Within DFT (PBEsol), the (010) surface of BeCdSe2 (Pmc21) (7.0 Å film) is found to have a γ_surf of 0.4 J/m². the hexagonal Nb₄NiInC₂ (112̄0) surface (P6̄m2) (4.7 Å film) was studied in MACE-MPA-0 (machine-learned potential), where its γ_surf equals 2.1 J/m². Within DFT (r2SCAN), the point defect Al_Zn (site 1 of 3) in rhombohedral Cd₃HgZn₃Te₇ (R3m) (1 in 9) (remark: doubtful) is found to have a substitution energy E_sub of 1.0 eV. TiFeSi (Pnma) was studied in MACE-MPA-0 (machine-learned potential), where its average volume per atom equals 13 A^3/atom. In the lab, TiFeSi (Ima2) shows a volume of 13.23 Å³/atom (diffraction). The point defect Cu_Mg in chalcopyrite magnesium silicon phosphide (I4̄2d) (1 in 16) was studied in DFT (PBEsol) (remark: doubtful: the moment doesn't fit the electron count, so bands are partly filled on this k-mesh), where its net spin magnetisation per cell equals 0.750 Bohr magnetons and its largest atomic spin magnetic moment equals 0.156 Bohr magnetons. The point defect Ti_Nb in trigonal NbW₃Mo₂C₃ (P3m1) (1 in 4) was studied in hybrid DFT (HSE06), where its substitution energy E_sub equals -0.7 eV. The point defect Te_W in alpha-tungsten trioxide (P4/nmm) (1 in 8) was studied in DFT (r2SCAN), where its lattice parameter a equals 5.346 Å, its cell parameter along the c axis equals 3.866 Å, its average of the 6 shortest interatomic distances from the doping site equals 1.900 Å and its relative change in volume per atom equals -1.427 %. the tetragonal Pt₄Cu₅ (100) surface (I4/mmm) (3.9 Å film) was studied in DFT (r2SCAN), where its γ_surf equals 2.1 J/m². The point defect Vac_Co⁰ (site 3 of 3) in monoclinic Co₃NiGe₈ (C2) (36-atom cell) was studied in DFT (r2SCAN), where its electronic DOS in a window of about ±0.4 eV centered on the Fermi energy equals 0.328 states/eV per atom. CaLaAl2Si2 (C2/m) was studied in hybrid DFT (HSE06), where its computed band-gap energy equals 0.0 eV. Within DFT (PBEsol), corundum-type Mg₄Ta₂O₉ (P3̄c1) is found to have an E_form of -2.9 eV atom⁻¹. the tetragonal Ni₆SnTeSe (100) surface (I4mm) (5.6 Å film) was studied in DFT (PBEsol) (remark: doubtful: the cells may differ in a second way, such as a distortion that only some of them made, so their differences needn't come from the stated change), where its vacuum work function equals 4.6 eV.